Q: What does r2SCANh give for barium zincate [#152] (uniaxial strain ε = +1% along [0001])?
A: The computed band gap E_g is 3.65 eV.

Q: What does hybrid DFT (HSE06) give for Fe2NiB [#82] (under uniaxial strain of +1% in the [001] direction, other dimensions fixed)?
A: The magnetic moment per atom is 1.59 μ_B/atom.

Q: What does rev-vdW-DF2 give for ordered Sc0.6In0.2Al0.2N [#160] (at 4 GPa)?
A: The CBM effective mass is 0.47 m_e.

Q: What does HSE06@PBE give for sodium aurate [#63] (uniaxial strain ε = +1% along [010])?
A: The computed smallest valence-to-conduction band gap at the same k-point is 3.454 eV.

Task: estimate the r2SCAN+rVV10 result for YCuC [#131].
Answer: volume 15.7 Å³/atom

Task: estimate the r2SCAN-L result for ScPd6Ge2 [P-62m] (on the lattice of ScPd6Sn2).
Answer: D(E) averaged from about 0.2 eV below to about 0.2 eV above E_F 0.341 states/eV per atom

Task: estimate the AK13 result for zirconium molybdate [#164] (uniaxial strain ε = +2% along [1-100]) (remark: doubtful).
Answer: hole conductivity effective mass (directional harmonic mean) 4.831 m_e

Experiment gives unstrained CaNiN (P42/mmc) a volume of 14.98 Å³/atom (diffraction).
Task: estimate the DFT (PBEsol) result for calcium nickel nitride [#123] (uniaxial strain ε = -0.8% along [001]).
Answer: volume 14.5 Å³/atom

Q: What does vdW-DF-cx give for Ti2MoS2Se4 [#156]?
A: The computed band gap E_g is 0.00 eV.

Q: What does DFT (PBEsol) give for TaCo [#221] (-2% (001) biaxial strain) (remark: not the ground state; doubtful)?
A: The D(E) averaged from about 0.2 eV below to about 0.2 eV above E_F is 1.403 states/eV per atom, the MCA energy (positive for easy-axis anisotropy) is 0.451 meV/atom, the K_u is 5.162 MJ/m³ and the strain energy per atom is -2.517 meV/atom.

Q: What does r2SCAN+rVV10 give for Mn2GeBr6 [#162] (P-31m chemical order, 33% hetero-pairs)?
A: The magnetic moment per atom is 1.11 μ_B/atom.

Q: What does PET-OMat-S (machine-learned potential) give for BaCaCuZn4Ge3 [P-4m2] (+3% biaxial strain in the (001) plane)?
A: The volume is 20.9 Å³/atom.